Computed values

MACE-MPA-0 (machine-learned potential) run on Nb3TaMo4 (space group P4/mmm) finished: shear modulus (Hill average) = 73.71 GPa, Young's modulus (Hill average) = 202.0 GPa, elastic constant C11 = 470.3 GPa, elastic constant C12 = 152.6 GPa, elastic constant C13 = 153.8 GPa, elastic constant C33 = 472.7 GPa
HSE06@PBE run on orthorhombic SiSe2, ε_biax = +3% in the (001) plane finished: theoretical smallest direct gap = 2.969 eV
vdW-DF3-opt1 run on Ta2Si (space group I4/mcm), uniaxial strain ε = +1.6% along [110] finished: density of states within about 0.2 eV of the Fermi level = 0.580 states/eV per atom, energy relative to the unstrained cell = 3.523 meV/atom, uniaxial stress, positive in tension = 4.537 GPa
DFT (PBEsol) run on Ce2AgAuSi2 (space group P3m1) finished: volume = 21.1 Å³ per atom
HSE06 hybrid DFT run on CsScCdCl6 (space group P312) finished: lattice constant a = 6.761 Å, lattice constant c = 7.727 Å, density = 2.730 g/cm³, mean distance to the nearest neighbour = 2.632 Å
DFT (PBEsol) run on Rh3Co (space group Pm-3m), uniaxial strain ε = +1.5% along [110] finished: net moment = 0.70 μB per atom
PBEsol+U run on SrNiYTaO6 (space group F-43m) finished: mean electron mass = 0.70 electron masses
AM05 run on Cu2AuAl (space group P4/mmm) finished: energy of formation = -0.19 eV per atom
SevenNet-0 (machine-learned potential) run on Ag7Al (space group Fmmm), +1.5% shear strain between [010] and [100] finished: energy relative to the unstrained cell = 0.247 meV/atom, shear stress = 0.299 GPa
r2SCAN meta-GGA run on SbAs3S4Te2 (space group Cm) (remark: doubtful) finished: mean electron mass = 0.78 electron masses
evGW@r²SCAN run on ordered Mg0.5Cd0.25Zn0.25Te (space group Cm) finished: theoretical smallest direct gap = 3.034 eV
HSE06 hybrid DFT run on α-cristobalite GeO2 (space group P41212), -1% uniaxial strain along [100] finished: volume = 15.5 Å³ per atom [measured: unstrained GeO2 (P42/mnm): volume 9.22 Å³/atom (diffraction)]
DFT (PBEsol) run on BaYPt4 (space group F-43m) finished: Poisson's ratio (Hill average) = 0.333, longitudinal speed of sound in a polycrystal = 4.071 km/s, transverse speed of sound in a polycrystal = 2.039 km/s, elastic Debye temperature = 253.8 K
rev-vdW-DF2 run on ZrSnSSe3 (space group Cm), ε_biax = +1.6% in the (100) plane finished: density of states within about 0.2 eV of the Fermi level = 0.287 states/eV per atom, energy relative to the unstrained cell = 3.976 meV/atom, mean in-plane stress, positive in tension = 1.456 GPa
HSE06 hybrid DFT run on Bi6O8Se (space group R-3) finished: theoretical band gap = 2.80 eV
DFT (PBEsol) run on ordered SnSe0.5Te0.5, 2D sheet finished: theoretical band gap = 0.53 eV